DFT results

| Crystal | Space group | Case | Method | Remark | V/N [Å^3/atom] | lab value |
|---|---|---|---|---|---|---|
| tetragonal NaLaTi₂O₆ | P4/mmm | P = 5 GPa | SevenNet-0 (machine-learned potential) | - | 11.6 | - |
| tetragonal Sc₆CuAuAl₄ | I4/mmm | - | r2SCAN | - | 19.0 | - |
| monoclinic Li₃Cu₇ | C2/m | - | PBEsol | - | 11.6 | - |
| hexagonal AgBr | P6₃mc | P = 3 GPa | PBEsol | - | 26.9 | AgBr (Fm-3m) at ambient pressure: volume = 24.07 Å³/atom (diffraction) |
| CrPt3 | P63/mmc | spins parallel | OFR2 | - | 14.6 | CrPt3 (Pm-3m): volume = 14.52 Å³/atom (diffraction) |
| orthorhombic BeCd₃Se₂Te₂ | Pmm2 | - | PBEsol | - | 27.9 | - |
| As4SO7 | P-1 | at 3 GPa | r2SCAN+D3(BJ) | - | 14.3 | - |
| triclinic C₈H₆N₂O₂S₄ | P1̄ | - | HSE06+D3(BJ) | - | 12.3 | volume = 12.81 Å³/atom (298 K, diffraction) |
| orthorhombic Al₂O₃ | Pnma | - | HSE06 | doubtful: a label or description may not fit the structure that was computed | 11.2 | Al2O3 (R-3c): volume = 8.47 Å³/atom (diffraction) |
| tetragonal CoPt₄Ni₂Cu | P4mm | - | optPBE-vdW | - | 13.7 | - |
| tetragonal Ba₃CaS₄ | P4/mmm | - | r2SCAN | - | 31.0 | - |
| SnPtSSe3 | Cm | - | HSE06+D3 | - | 23.1 | - |
| hexagonal AlPO₄ | P6₄22 | +2% biaxial strain parallel to (0001) | r2SCAN | - | 14.4 | unstrained AlPO4 (P3121): volume = 12.89 Å³/atom (diffraction) |
| cubic YGa₃ | Pm3̄m | -1% biaxial strain parallel to (001) | r2SCAN | - | 18.8 | - |
| hexagonal NiAuPd₃Ga | P6̄m2 | - | r2SCAN | - | 14.8 | - |
| trigonal Cs₃Na₃Sb₂ | P3m1 | - | SG4 | - | 41.9 | - |